At the DFT-HSE06 level, a tetragonal AlGeTa4(100) slab (I422) (9.4 Å thin film) shows a calculated band gap of 0.00 eV. According to DFT-r2SCAN, orthorhombic CoIrMnSi (Imm2) has a volume of 12.4 Å³/atom. According to rev-vdW-DF2, Ir replacing Rh in rhombohedral I3RhTe6 (R-3c) (1/4 substitution) has a substitution energy of 0.36 eV. At the HLE16 level, Tl2ReCl2Br4 (C2/m) (remark: not the ground state) shows a mean electron mass of 2.38 m_e. According to vdW-DF3-opt2, a monoclinic CaP4(010) slab (P21/c) (5.2 Å thin film) has a calculated smallest direct gap of 0.648 eV. At the DFT-r2SCAN level, W2NiCuAl4 (Pmmm) shows a density of 9.002 g/cm³, a mean distance to the nearest neighbour of 2.579 Å and a mean distance from W to its 14 nearest neighbours of 2.920 Å. At the DFT-PBEsol level, B replacing C in hexagonal C2GeHf4P (P-6m2) (1/8 substitution) shows a substitution energy of 0.92 eV. According to optPBE-vdW, a tetragonal NiRuScSi2(100) slab (I-4m2) (9.6 Å thin film) (remark: doubtful: it includes the strain energy of another functional's geometry) has a surface energy of 2.12 J/m2. According to DFT-r2SCAN, a rhombohedral Nb3Pt2V3(10-10) slab (R32) (4.0 Å thin film) has a surface energy of 2.61 J/m2. At the DFT-PBEsol level, the (111) surface of Cs2TaI6 (Fm-3m) (6.6 Å film) shows a surface energy of 0.07 J/m2. According to optPBE-vdW, Pb substituting for Al (next to 6 Al, 2 Fe and 4 La) in LaFeAl4 (Pmma) (1 in 16) (remark: doubtful: it includes the strain energy of another functional's geometry) has a substitution energy of 0.74 eV. According to DFT (LDA), a rhombohedral ordered MgSe0.5Te0.5(11-20) slab (R-3m) (10.0 Å thin film) has an ionization energy of 4.57 eV. In experiments on BaSn3 (P63/mmc), the band gap is 0 eV (metallic, no gap). At the DFT-r2SCAN level, hexagonal BaSn3 (P63/mmc) shows a calculated band gap of 0.00 eV. At the SG4 level, tetragonal Bi3PS4Y4 (I-42m) shows an energy of formation of -1.35 eV/atom. According to DFT-r2SCAN, the (110) surface of Sc2Cu2Sn (Cmmm) (11.9 Å film) has a surface energy of 1.55 J/m2. At the r²SCAN+SOC level, a tetragonal CuGeTi(001) slab (I4/mmm) (13.0 Å thin film) (remark: doubtful: it includes the strain energy of another functional's geometry) shows a surface energy of 1.60 J/m2. At the HSEsol level, a nanosheet of rhombohedral ordered Hf0.75Ti0.25Se2 (R-3m) (1L) shows a calculated smallest direct gap of 0.815 eV. According to DFT-r2SCAN, La replacing vanadium in B2 RuV (Pm-3m) (1/16 substitution) has a substitution energy of 2.64 eV. According to r²SCAN+rVV10, a sheet of TiSbSe4 (C2/m) (3 layers) has a density of states within about 0.2 eV of the Fermi level of 0.345 states/eV per atom. At the DFT-r2SCAN level, neutral interstitial La in tetragonal La4NiPd (P4/mcc) (supercell of 24 atoms) shows a density of states within about 0.4 eV of the Fermi level of 1.035 states/eV per atom. According to DFT-HSE06, a tetragonal AlAu4Y5(101) slab (P4/mmm) (3.5 Å thin film) (remark: doubtful: it includes the strain energy of another functional's geometry) has a surface energy of 1.37 J/m2. At the DFT-PBEsol level, monoclinic LaLu4O12Y3 (Pm) shows an onset of strong absorption (10 per μm) of 4.749 eV, a reflectance at 589 nm of 14.73 %, a refractive index at 589 nm of 2.246, an extinction coefficient at 589 nm of 0.000, a refractive index at 193 nm of 2.796 and an extinction coefficient at 193 nm of 1.075. According to rVV10, a neutral Zr interstitial in Hf4ZrS2Se8 (P3m1) (45-atom cell, from the pure elements) has a defect formation energy of -0.86 eV. At the LC-ωPBE+SOC level, As replacing Sb (site 3 of 7) in monoclinic Ga5In2Sb7 (Cm) (1/21 substitution) shows a calculated widest gap near the Fermi level of 4.598 eV and a calculated gap between filled and empty levels of 4.598 eV.